Simulation summary

Q: What does optB86b-vdW give for dwornikite (NiSO4·H2O)?
A: The isotropic shear modulus is 32.9 GPa, the isotropic Young's modulus is 85.6 GPa, the isotropic Poisson's ratio is 0.299, the elastic constant C11 is 173 GPa, the elastic constant C12 is 71.7 GPa and the elastic constant C13 is 43.3 GPa.

Task: estimate the vdW-DF-cx result for calcium metagermanate perovskite (Pnma, No. 62).
Answer: isotropic shear modulus 106 GPa, isotropic Young's modulus 267 GPa, isotropic Poisson's ratio 0.254, elastic constant C11 307 GPa, elastic constant C12 113 GPa and elastic constant C13 108 GPa
In experiments on it, the shear modulus is 109 GPa (perovskite, isotropic aggregate).

Q: What does revPBE give for skutterudite PrRu4P12?
A: The isotropic shear modulus is 98.4 GPa, the isotropic Young's modulus is 244 GPa, the isotropic Poisson's ratio is 0.242, the elastic constant C11 is 285 GPa, the elastic constant C12 is 94.6 GPa and the elastic constant C13 is 94.6 GPa.

Task: estimate the r²SCAN+rVV10 result for hP12-WB2 (P63/mmc).
Answer: isotropic shear modulus 242 GPa, isotropic Young's modulus 587 GPa, isotropic Poisson's ratio 0.213, elastic constant C11 631 GPa, elastic constant C12 150 GPa and elastic constant C13 199 GPa

Task: estimate the r2SCAN meta-GGA result for sanmartinite (zinc tungstate).
Answer: isotropic shear modulus 55.3 GPa, isotropic Young's modulus 149 GPa, isotropic Poisson's ratio 0.346, elastic constant C11 243 GPa, elastic constant C12 111 GPa and elastic constant C13 125 GPa

Task: estimate the LAK result for zincite (zinc oxide).
Answer: isotropic shear modulus 44.5 GPa, isotropic Young's modulus 121 GPa, isotropic Poisson's ratio 0.363, elastic constant C11 204 GPa, elastic constant C12 120 GPa and elastic constant C13 111 GPa
When ZnO (P63mc) is measured, the shear modulus is 43 GPa (wurtzite, Voigt average from measured single-crystal stiffnesses), the Young's modulus is 123 GPa (298 K, isotropic average from single-crystal elastic constants), the Poisson's ratio is 0.358 (hexagonal, 293 K, polycrystal average from single-crystal data), the C11 is 209.7 GPa (single crystal), the C12 is 117.7 GPa (wurtzite, 298 K) and the C13 is 106.1 GPa (300 K).

Task: estimate the SCAN result for spinel zinc thiochromite.
Answer: isotropic shear modulus 48.0 GPa, isotropic Young's modulus 124 GPa, isotropic Poisson's ratio 0.291, elastic constant C11 148 GPa, elastic constant C12 74.1 GPa and elastic constant C13 74.1 GPa

Q: What does RPBE give for CeSn3 (Pm-3m)?
A: The isotropic shear modulus is 29.5 GPa, the isotropic Young's modulus is 74.8 GPa, the isotropic Poisson's ratio is 0.268, the elastic constant C11 is 80.3 GPa, the elastic constant C12 is 40.4 GPa and the elastic constant C13 is 40.4 GPa.
In experiments on CeSn3 (Pm-3m), the Young's modulus is 69 GPa (nanoindentation) and the C11 is 81 GPa.